DFT results

[r²SCAN] Ag3F10Rb4 (space group I4/mmm): formation energy = -2.16 eV per atom
[r2SCAN+rVV10] CsO4PbTa (space group P21/m): mean electron effective mass = 0.65 electron masses
[r2SCAN+rVV10] As2P (space group Cm): elastic constant (C11) = 43.4 GPa, elastic constant (C12) = 9.3 GPa, elastic constant (C13) = 6.7 GPa, elastic constant (C22) = 145 GPa, elastic constant (C23) = 32.9 GPa, elastic constant (C33) = 49.3 GPa
[r²SCAN] Y2CoAgC (space group P4/mmm): nearest neighbours (Co–C) = 1.82 Å, nearest neighbours (Y–C) = 2.51 Å, nearest neighbours (Y–Ag) = 3.10 Å
[r²SCAN] O12Yb4Zr3 (space group P1): net magnetic moment = 0.00 μB per atom
[r²SCAN] Cu2Ho2O2SSe (space group P4mm) (remark: 4f levels left out): theoretical least direct gap = 1.80 eV
[r²SCAN] PdSc2Sn2 (space group C2/m): theoretical band gap with spin-orbit coupling = 0.00 eV
[r2SCAN+rVV10] BaCuGdSSe2 (space group Cmcm): nearest neighbours (Cu–S) = 2.41 Å, nearest neighbours (Cu–Se) = 2.46 Å, nearest neighbours (Gd–S) = 2.74 Å, nearest neighbours (Ba–S) = 3.16 Å
[r²SCAN] Pd2Pt8Cu (space group C2/m): volume = 15.7 Å³ per atom
[r²SCAN] S2Se3Y6Zn (space group C2/m): plasma frequency = 3.26 eV, rms Fermi velocity = 5.47 ×10⁵ m/s, resistivity times mean free path = 26.0 ×10⁻¹⁶ Ω m², lowest plasma frequency = 2.93 eV, highest plasma frequency = 3.43 eV, resistivity times mean free path along best axis = 23.2 ×10⁻¹⁶ Ω m²
[r2SCAN+rVV10] Hf2MgNa2Te6 (space group C2/m): energy above hull = 18 meV/atom, cohesive energy = 3.98 eV/atom, density = 5.95 g/cm³, formation energy with spin-orbit coupling = -1.025 eV/atom
[r²SCAN] niobium-germanium (Nb3Ge) (space group P42/n): volume = 17.5 Å³ per atom [expt.: Nb3Ge (Pm-3n): volume = 17.25 Å³/atom (diffraction)]
[r²SCAN] As2GeZr3 (space group Immm): reflectance (450 nm) = 47 %, reflectance (550 nm) = 44 %, reflectance (633 nm) = 40 %, reflectance (650 nm) = 40 %
[HSE06] AgSe4Sn2Y (space group P2/m): theoretical band gap = 0.93 eV
[r²SCAN] Ag3Mg (space group I4/mmm): nearest neighbours (Ag–Ag) = 2.91 Å, nearest neighbours (Mg–Ag) = 2.91 Å
[r2SCAN+U] CsUBr5 (space group C2/c): electron mass (along b) = 22 m_e, electron mass (along a) = 23 m_e